Formula	Symmetry	System	Functional	Result	observed
indium gallium oxide (InGaO3)	Cm, no. 8	under uniaxial strain of -3% in the [010] direction	PBE+D3	volume 12.3 Å³ per atom	unstrained InGaO3 (P63/mmc): volume = 11.42 Å³/atom (diffraction)
barium tungsten oxide (BaWO4)	I41/a, no. 88	pressure: 6 GPa	DFT (LDA)	calculated electronic band gap 4.64 eV	-